Simulation summary

* PtNi2Cu3Al6 (I4mm), In substitutional on Al (In_Al) (next to 6 Al, 2 Cu, 4 Ni and 2 Pt), doped with 4.17% indium: HSE06 density of electronic states g(E) within roughly 0.4 eV on either side of the Fermi level 0.214 states/eV per atom
* TaMo2C, (11-20)-oriented film, film thickness ~8 Å, plane indexed on the ordered lattice, W replacing the outermost Mo atoms: r2SCAN WF 4.09 eV
* Cd2Hg2STe3(010) (Cm), film thickness 9.0 Å: PBEsol electron affinity (EA) 4.30 eV
* CaPtGe(100) (Imm2), film thickness 8.6 Å: PBEsol surface energy σ 1.19 J/m2
* YIrZn (P31m), Cd substitutional on Zn (Cd_Zn), 1 in every 9 substituted: SCAN+rVV10 (remark: doubtful: it includes the strain energy of another functional's geometry) ΔE_sub 0.50 eV
* CuAgB2C8N8 (F-43m): WC (remark: doubtful: it includes the strain energy of another functional's geometry) ΔE_mix vs. P-43m CuBC4N4 and P-43m AgBC4N4 23.25 meV/atom
* Nb2InC MAX phase (P63/mmc), Sn substituting for In, 1 in 8: MACE-MPA-0 (machine-learned potential) ΔE_sub 0.08 eV
* Ga6AlAs6Sb (R3m): r2SCAN theoretical E_LUMO − E_HOMO 0.130 eV
* Zr2Si2TeSe (P4mm), In substitutional on Si (In_Si), 1 in every 8 substituted: r²SCAN+rVV10 ΔE_sub 1.29 eV
* Mg3DyY2ZnSi2 (Amm2): PBEsol magnetic moment 0.50 μB/atom
* LaZrTe3 (C2/m), Hf substitutional on Zr (Hf_Zr), 1 in every 6 substituted: r²SCAN+D3(BJ)-ATM (remark: doubtful: it includes the strain energy of another functional's geometry) ΔE_sub 0.39 eV
* Ba2PbCaSe3S (P1): HSE06 hole effective mass (harmonic mean over directions) 0.581 m_e
* CuGaGe (F-43m), Al substituting for Ga, 1 in 8: r²SCAN+rVV10 density of electronic states g(E) within roughly 0.4 eV on either side of the Fermi level 0.306 states/eV per atom
* Sr4Pt2Cu6PbAs7 (C2), two dopants in close proximity: r2SCAN d_min(Pb–Pb) 3.154 Å
* InBr (Cmcm), neutral Li interstitial, 24-atom cell: r2SCAN theoretical widest gap in the density of states around E_F 0.774 eV, theoretical E_LUMO − E_HOMO 0.000 eV; vs experiment: InBr (Cmcm): band gap 2.13 eV (an indirect exciton gap, at 2 K, by wavelength-modulated absorption, on a single crystal)
* Ni2InSn3 (P42/mcm): HSE06 theoretical band gap 0.00 eV